Calculated properties

HfTaN2 in P-3m1
functional: PET-OMat-S (machine-learned potential)
volume per atom: 11.5 Å³ per atom

Cd5ZnS5Se in P3m1, at 0.5 GPa
functional: r²SCAN
volume per atom: 24.8 Å³ per atom

FePdCo2 in I4/mmm, +2.4% biaxial strain in the (001) plane
functional: CHGNet 0.3.0 (machine-learned potential)
volume per atom: 12.4 Å³ per atom

BaCl2 in P-62m
functional: GGA-PBEsol
volume per atom: 28.5 Å³ per atom
experiment: BaCl2 (Fm-3m): volume 32.95 Å³/atom (diffraction)

rutile-type calcium dibromide, external pressure of 1 GPa
functional: MACE-MPA-0 (machine-learned potential)
volume per atom: 33.3 Å³ per atom
experiment: CaBr2 (Pnnm) at ambient pressure: volume 32.74 Å³/atom (diffraction)

Li9Sn4 in P63/mmc, -0.8% biaxial strain in the (0001) plane
functional: PET-MAD-S 1.6 (machine-learned potential)
volume per atom: 18.6 Å³ per atom

Y2CdO4 in I4/mmm, external pressure of 4 GPa
functional: PET-MAD-S 1.6 (machine-learned potential)
volume per atom: 13.4 Å³ per atom

ordered Hf0.5Ti0.5O2 in I-4m2, external pressure of 10 GPa
functional: GGA-PBE
volume per atom: 12.3 Å³ per atom

FePd (iron palladium) in R-3m
functional: MACE-MPA-0 (machine-learned potential)
volume per atom: 14.1 Å³ per atom

SrAl2HfO6 in P4/mmm
functional: GGA-PBEsol
volume per atom: 9.9 Å³ per atom

FePtNi4 in P3m1
functional: EAM (force field)
volume per atom: 11.6 Å³ per atom

W2Mo2SeTe7 in Pm, -1.5% uniaxial strain along [010]
functional: rev-vdW-DF2
volume per atom: 24.6 Å³ per atom